Calculated properties

MoW4Ta2 (R-3m, rhombohedral) (under uniaxial strain of -0.8% in the [0001] direction) was studied in HSE06, where its calculated bandgap energy equals 0.0 eV. CuLiS (F-43m, cubic) was studied in SG4, where its single-crystal elastic constant C44 equals 51.28 GPa, its VRH Poisson's ratio equals 0.257, its vL (polycrystal) equals 5.752 km/s, its isotropic aggregate VS equals 3.289 km/s and its θD from elastic constants equals 455.2 K. ZnMgY2Cs2Se6 (Amm2, orthorhombic) was studied in LDA, where its calculated bandgap energy equals 2.2 eV. AlCuRu (P-3m1, trigonal) was studied in HSE06, where its ΔEf equals -0.4 eV atom⁻¹. Within GGA-PBEsol, cubic TaKO3 (remark: doubtful: two programs disagree under PBEsol) is found to have a total (electronic + ionic) dielectric constant of 494. Experiment gives it a static permittivity of 4000 (cubic perovskite, ceramic, 10 K, LCR meter dielectric spectroscopy). Within r2SCAN+SOC, Pd4NbTi (Pmmm, orthorhombic) is found to have a density of states N(E) averaged over approximately EF ± 0.2 eV of 0.681 states/eV per atom. TiOs2Si (Fm-3m) was studied in PET-MAD-S 1.6 (machine-learned potential), where its cell volume per atom equals 14 Å3/atom. Within r²SCAN, CoCu2Ba2O2S2 (I4/mmm, tetragonal) (P = 12 GPa) (remark: doubtful: the k-mesh, or the interpolation on it, may be too coarse) is found to have a min. optical phonon freq. at Γ (imag. as negative) of -107.5 1/cm. Within GGA-PBEsol, InAuCu2 (P4/mmm, tetragonal) is found to have a calculated bandgap energy of 0.0 eV. BiYK2S4 (P2/m, monoclinic) was studied in r²SCAN (remark: doubtful), where its hole effective mass (harmonic mean over directions) equals 0.944 mₑ. Co5Mg (P-62m, hexagonal) was studied in GGA-PBEsol, where its bulk elastic modulus equals 151 GPa. Within PET-OMAD-S (machine-learned potential), SnLa3P4 (Pm-3m, cubic) is found to have a ΔEf of -1.0 eV atom⁻¹. LiCuHgPbTe4 (I-4) was studied in r²SCAN, where its density of states N(E) averaged over approximately EF ± 0.4 eV equals 0.272 states/eV per atom, its highest zone-center phonon frequency of the computed cell equals 330.1 1/cm and its mixing enthalpy with respect to I-42m Cu2HgPbTe4 and I-42m Li2HgPbTe4 equals -2.363 meV per atom. WNb2Zr (P4/mmm, tetragonal) was studied in r²SCAN, where its ab-plane ρ × λ equals 5.323 10⁻¹⁶ Ω m² and its out-of-plane (c-axis) ρλ product equals 9.989 10⁻¹⁶ Ω m². Within r2SCAN-L, Ga2Al2N3Sb (P3m1) (at 5 GPa) is found to have a cell volume per atom of 14 Å3/atom. ScCsC2S6 (R-3, rhombohedral) was studied in PET-OMat-S (machine-learned potential), where its ΔEf equals -0.5 eV atom⁻¹. BAl6P6As (R3m, rhombohedral) was studied in GGA-PBEsol, where its conduction-band effective mass equals 0.21 mₑ. A15 Cr3Si (-2.4% isotropic strain within the (110) plane) was studied in PET-OMat-S (machine-learned potential), where its cell volume per atom equals 11 Å3/atom. In experiments on unstrained Cr3Si (Pm-3n), the volume is 11.81 Å³/atom (diffraction). Within HSE06, CaBaGe4O10 (P1, triclinic) is found to have a calculated minimum direct energy gap of 4.280 eV. Within GGA-PBEsol, AlRh2Mo (P4/mmm, tetragonal) is found to have a cell volume per atom of 14 Å3/atom. Within GGA-PBEsol, InAlCa (I4/mmm, tetragonal) is found to have a bulk elastic modulus of 45 GPa. Within HSE06, PbLa2SnO6 (R3) is found to have a density ρ of 7.116 g/cc, a mean nearest-neighbour distance of 2.176 angstrom, a unit-cell edge length a of 5.978 angstrom, a lattice parameter c of 15.83 angstrom and an average distance from the Pb site to its 6 nearest neighbors of 2.599 angstrom. Cu2Ca3 (P-3m1, trigonal) was studied in optPBE-vdW, where its cell volume per atom equals 27 Å3/atom. Ru3W (Pmmn, orthorhombic) was studied in HSE06, where its density of states N(E) averaged over approximately EF ± 0.2 eV equals 0.784 states/eV per atom. Al2Ga2ScN5 (R3m, rhombohedral) was studied in r²SCAN, where its cell volume per atom equals 12 Å3/atom. Within r2SCAN-L, NbCr7 (I4/mmm) is found to have a cell volume per atom of 12 Å3/atom. VTlK2Se4 (I-42m, tetragonal) (under uniaxial strain of -1% in the [001] direction) was studied in r²SCAN, where its calculated bandgap energy equals 1.5 eV. Within GGA-PBEsol, Al2Ga3P3As2 (Imm2, orthorhombic) is found to have a min. optical phonon freq. at Γ (imag. as negative) of 63.99 1/cm. Within LDA, ordered Mg0.25Zn0.75S (P-43m, cubic) (-4.5% isotropic strain within the (001) plane) is found to have a calculated bandgap energy of 2.3 eV. As measured, Mg0.25Zn0.75S (alloy, P63mc) has a band gap of 3.95 eV (film, 300 K, optical transmission). Within r²SCAN, Al2GaScN4 (Pmm2, orthorhombic) is found to have a calculated bandgap energy of 3.1 eV. TiP (Fm-3m, cubic) (lattice parameters set to AlP values) was studied in HISS, where its calculated bandgap energy equals 0.0 eV. Cd2HgSSe2 (P3m1) was studied in r²SCAN, where its conduction-band effective mass equals 0.05 mₑ.